Calculated properties

* MnAs (R-3m, no. 166): r²SCAN elastic shear modulus 42 GPa, Young's modulus (Y) 105 GPa
* Ta6Mo12Ga5AlB24 (Pmm2, no. 25): r²SCAN elastic shear modulus 186 GPa, Young's modulus (Y) 456 GPa
* Zn2Be2Se3S (C2): r²SCAN elastic shear modulus 43 GPa, Young's modulus (Y) 109 GPa
* MoSi (P213, no. 198): r²SCAN elastic shear modulus 126.3 GPa, Young's modulus (Y) 319 GPa
* NaGaSe2 (I4/mcm, no. 140): r²SCAN+rVV10 elastic shear modulus 17 GPa, Young's modulus (Y) 43 GPa
* AgGaS2 (P3m1, no. 156): r²SCAN elastic shear modulus 21 GPa, Young's modulus (Y) 59 GPa; vs lab value: AgGaS2 (I-42d): shear modulus = 19 GPa, Young's modulus = 52 GPa
* Bi3ZrIr4O14 (R-3m, no. 166): GGA-PBEsol elastic shear modulus 93 GPa, Young's modulus (Y) 245 GPa
* La6Fe2Ga (Immm, no. 71): r²SCAN elastic shear modulus 17 GPa, Young's modulus (Y) 44 GPa
* TiVAl4 (P4/nmm, no. 129): r²SCAN elastic shear modulus 89 GPa, Young's modulus (Y) 217 GPa
* CsCN (R3m, no. 160): r²SCAN elastic shear modulus 7 GPa, Young's modulus (Y) 18 GPa
* TiTa2Fe4IrSn3 (I-4m2): GGA-PBEsol elastic shear modulus 85 GPa, Young's modulus (Y) 221 GPa
* PrCuO3 (Pnma, no. 62): r²SCAN+U elastic shear modulus 76 GPa, Young's modulus (Y) 197 GPa
* Lu2Co15Ru2 (R-3m, no. 166): r²SCAN elastic shear modulus 75 GPa, Young's modulus (Y) 198 GPa
* MnGeO4 (P42/m): r²SCAN elastic shear modulus 138 GPa, Young's modulus (Y) 351 GPa
* InZrRuO6 (P312): r²SCAN+U elastic shear modulus 91 GPa, Young's modulus (Y) 237 GPa
* Fe21Ga7O40 (C2, no. 5): r²SCAN+U elastic shear modulus 71 GPa, Young's modulus (Y) 189 GPa
* MoCrGa8 (Pm-3m, no. 221): r²SCAN elastic shear modulus 70 GPa, Young's modulus (Y) 167 GPa
* CrB2 (R-3m, no. 166): r²SCAN elastic shear modulus 213 GPa, Young's modulus (Y) 492 GPa; vs lab value: CrB2 (P6/mmm): shear modulus = 175 GPa (single crystal, 300 K, rectangular parallelepiped resonance), Young's modulus = 540 GPa
* W19MoSi4 (Pmmm): r²SCAN elastic shear modulus 135.3 GPa, Young's modulus (Y) 352 GPa
* Re3FeRu2B6 (P-6m2, no. 187): r²SCAN elastic shear modulus 199 GPa, Young's modulus (Y) 489 GPa
* Mg6Ni3Fe2O12 (C2/m, no. 12): r²SCAN+U elastic shear modulus 112 GPa, Young's modulus (Y) 275 GPa
* Fe3NiPd4Al8 (Pm-3m): r²SCAN+rVV10 elastic shear modulus 87 GPa, Young's modulus (Y) 221 GPa
* CrFe3Ru4 (P4/mmm): r²SCAN elastic shear modulus 107 GPa, Young's modulus (Y) 277 GPa
* MgMnIr (P4/nmm): r²SCAN elastic shear modulus 62 GPa, Young's modulus (Y) 153 GPa
* Ca2LuBe2Si3 (Cmcm, no. 63): GGA-PBEsol elastic shear modulus 53.6 GPa, Young's modulus (Y) 127 GPa
* LiZnTiRuO6 (R3): r²SCAN+U elastic shear modulus 89 GPa, Young's modulus (Y) 228 GPa
* La4NiHfTiN7 (P42mc, no. 105): GGA-PBEsol elastic shear modulus 49 GPa, Young's modulus (Y) 131 GPa
* MgMnF6 (R-3, no. 148): r²SCAN elastic shear modulus 38 GPa, Young's modulus (Y) 82 GPa
* Zr2CrGe2C (R-3m, no. 166): r²SCAN elastic shear modulus 78 GPa, Young's modulus (Y) 195 GPa
* infinite-layer SrCuO2: r²SCAN+U+rVV10 elastic shear modulus 77 GPa, Young's modulus (Y) 193 GPa
* MoMn3Al2Ge2 (P-4m2, no. 115): r²SCAN elastic shear modulus 63 GPa, Young's modulus (Y) 161 GPa
* ZnGaMoO4 (R3m): r²SCAN+U elastic shear modulus 59 GPa, Young's modulus (Y) 159 GPa